Computed values

According to r²SCAN+rVV10, C12H10Cu3N36O2 (P-1) has a shear modulus of 19.0 GPa, a Young's modulus of 49.5 GPa, a Poisson ratio of 0.30, a density of 2.38 g/cm³, a hydrostatic bulk modulus of 33.4 GPa and a universal anisotropy index of 4.3.

According to r²SCAN, AgAu₃Sr₄ (Pmm2, No. 25) has a shear modulus of 17.9 GPa, a Young's modulus of 46.6 GPa, a Poisson ratio of 0.30, a density of 7.27 g/cm³, a hydrostatic bulk modulus of 39.1 GPa and a universal anisotropy index of 0.21.

According to r²SCAN, AgAl₂Cu (Cmcm, No. 63) has a shear modulus of 22.8 GPa, a Young's modulus of 63.9 GPa, a Poisson ratio of 0.40, a density of 6.29 g/cm³, a hydrostatic bulk modulus of 101 GPa and a universal anisotropy index of 1.3.

According to r²SCAN, Cr₂Pt₉V (P4/mmm, No. 123) has a shear modulus of 100 GPa, a Young's modulus of 265 GPa, a Poisson ratio of 0.32, a density of 17.9 g/cm³, a hydrostatic bulk modulus of 244 GPa and a universal anisotropy index of 0.18.

At the r²SCAN level, Co₂SiZn (Fm3̄m, No. 225) shows a shear modulus of 101 GPa, a Young's modulus of 262 GPa, a Poisson ratio of 0.30, a density of 8.11 g/cm³, a hydrostatic bulk modulus of 214 GPa and a universal anisotropy index of 0.40.

According to r²SCAN, BCNiY (P4/nmm, No. 129) has a shear modulus of 94.2 GPa, a Young's modulus of 238 GPa, a Poisson ratio of 0.27, a density of 5.88 g/cm³, a hydrostatic bulk modulus of 169 GPa and a universal anisotropy index of 0.21.

According to r²SCAN, Ga₂IrPd (P4/mmm, No. 123) has a shear modulus of 54.6 GPa, a Young's modulus of 149 GPa, a Poisson ratio of 0.37, a density of 12.8 g/cm³, a hydrostatic bulk modulus of 190 GPa and a universal anisotropy index of 0.91.

According to r²SCAN, fluorite-type CuAl2 (Fm-3m) has a shear modulus of 62.2 GPa, a Young's modulus of 156 GPa, a Poisson ratio of 0.26, a density of 4.14 g/cm³, a hydrostatic bulk modulus of 108 GPa and a universal anisotropy index of 0.10. Measurements on CuAl2 (I4/mcm) find a shear modulus of 41.4 GPa (4.2 K, ultrasonic pulse-echo) and a Poisson's ratio of 0.34 (4.2 K, ultrasonic pulse-echo). Measurements on CuAl2 (theta phase, I4/mcm) find a Young's modulus of 109.9 GPa (4.2 K, pulse-echo-overlap ultrasound). Measurements on CuAl2 (θ, I4/mcm) find a density of 4.36 g/cm³. Measurements on CuAl2 (I4/mcm) find a bulk modulus of 117 GPa (powder, equation of state fit).

According to r²SCAN, FeNi₉Ti₂ (P4/mmm, No. 123) has a shear modulus of 107 GPa, a Young's modulus of 275 GPa, a Poisson ratio of 0.28, a density of 8.38 g/cm³, a hydrostatic bulk modulus of 213 GPa and a universal anisotropy index of 0.63.

According to r²SCAN, Bi₂InP₂Pd₇ (I4/mmm, No. 139) has a shear modulus of 35.7 GPa, a Young's modulus of 97.1 GPa, a Poisson ratio of 0.36, a density of 9.70 g/cm³, a hydrostatic bulk modulus of 116 GPa and a universal anisotropy index of 1.1.

According to r²SCAN, γ-HZr (P4₂/mmc, No. 131) has a shear modulus of 38.8 GPa, a Young's modulus of 105 GPa, a Poisson ratio of 0.35, a density of 5.84 g/cm³, a hydrostatic bulk modulus of 119 GPa and a universal anisotropy index of 4.2.

At the r²SCAN level, Hf₂InMg (P4/mmm, No. 123) shows a shear modulus of 48.4 GPa, a Young's modulus of 123 GPa, a Poisson ratio of 0.28, a density of 9.70 g/cm³, a hydrostatic bulk modulus of 91.8 GPa and a universal anisotropy index of 0.98.

At the r²SCAN level, D023 Al₃Ti shows a shear modulus of 94.0 GPa, a Young's modulus of 222 GPa, a Poisson ratio of 0.18, a density of 3.44 g/cm³, a hydrostatic bulk modulus of 116 GPa and a universal anisotropy index of 0.09. In experiments on Al3Ti (D0_22, I4/mmm), the density is 3.45 g/cm³. In experiments on Al3Ti (tI8, I4/mmm), the shear modulus is 93 GPa (polycrystal, average of single-crystal constants), the Young's modulus is 215.7 GPa (polycrystal, average of single-crystal constants) and the bulk modulus is 105.6 GPa (polycrystal, average of single-crystal constants).

At the r²SCAN level, Hf5Ge3 (P63/mcm) shows a shear modulus of 82.0 GPa, a Young's modulus of 206 GPa, a Poisson ratio of 0.26, a density of 12.2 g/cm³, a hydrostatic bulk modulus of 141 GPa and a universal anisotropy index of 0.17.

At the r²SCAN level, LaS₂Sc (R3̄m, No. 166) shows a shear modulus of 48.2 GPa, a Young's modulus of 123 GPa, a Poisson ratio of 0.28, a density of 4.83 g/cm³, a hydrostatic bulk modulus of 92.3 GPa and a universal anisotropy index of 2.0.

According to r²SCAN+rVV10, ordered CaTe₀.₂Se₀.₈ (I4/m, No. 87) has a shear modulus of 34.6 GPa, a Young's modulus of 84.5 GPa, a Poisson ratio of 0.22, a density of 3.96 g/cm³, a hydrostatic bulk modulus of 50.7 GPa and a universal anisotropy index of 0.41.

According to r²SCAN, WB4 (P63/mmc) has a shear modulus of 230 GPa, a Young's modulus of 552 GPa, a Poisson ratio of 0.20, a density of 9.13 g/cm³, a hydrostatic bulk modulus of 297 GPa and a universal anisotropy index of 0.53. Measurements on WB4 (hexagonal hP10, P63/mmc) find a bulk modulus of 262.5 GPa (single crystal, 295 K, single-crystal X-ray diffraction under pressure to 54 GPa).

At the r²SCAN level, C₂InSbTi₄ (P6̄m2, No. 187) shows a shear modulus of 89.9 GPa, a Young's modulus of 222 GPa, a Poisson ratio of 0.24, a density of 6.26 g/cm³, a hydrostatic bulk modulus of 140 GPa and a universal anisotropy index of 0.04.

At the r²SCAN+rVV10 level, AuBa₂P (R3m, No. 160) shows a shear modulus of 14.3 GPa, a Young's modulus of 36.9 GPa, a Poisson ratio of 0.29, a density of 5.81 g/cm³, a hydrostatic bulk modulus of 29.3 GPa and a universal anisotropy index of 0.31.

According to r²SCAN, Nb2V4Mo3 (C2/m) has a shear modulus of 48.6 GPa, a Young's modulus of 135 GPa, a Poisson ratio of 0.39, a density of 8.27 g/cm³, a hydrostatic bulk modulus of 196 GPa and a universal anisotropy index of 1.6.

According to r²SCAN, GaHfPt (P6̄2c, No. 190) has a shear modulus of 87.7 GPa, a Young's modulus of 226 GPa, a Poisson ratio of 0.29, a density of 14.3 g/cm³, a hydrostatic bulk modulus of 179 GPa and a universal anisotropy index of 0.11.

At the r²SCAN level, SiTiV (I4/mmm, No. 139) shows a shear modulus of 57.6 GPa, a Young's modulus of 155 GPa, a Poisson ratio of 0.35, a density of 4.88 g/cm³, a hydrostatic bulk modulus of 167 GPa and a universal anisotropy index of 23.

According to r²SCAN, YFe2Si2 (I4/mmm) has a shear modulus of 72.8 GPa, a Young's modulus of 184 GPa, a Poisson ratio of 0.26, a density of 5.47 g/cm³, a hydrostatic bulk modulus of 130 GPa and a universal anisotropy index of 0.42.

At the r²SCAN level, HfMgS₆Sc₂ (R3, No. 146) shows a shear modulus of 37.9 GPa, a Young's modulus of 98.8 GPa, a Poisson ratio of 0.30, a density of 3.83 g/cm³, a hydrostatic bulk modulus of 84.1 GPa and a universal anisotropy index of 0.04.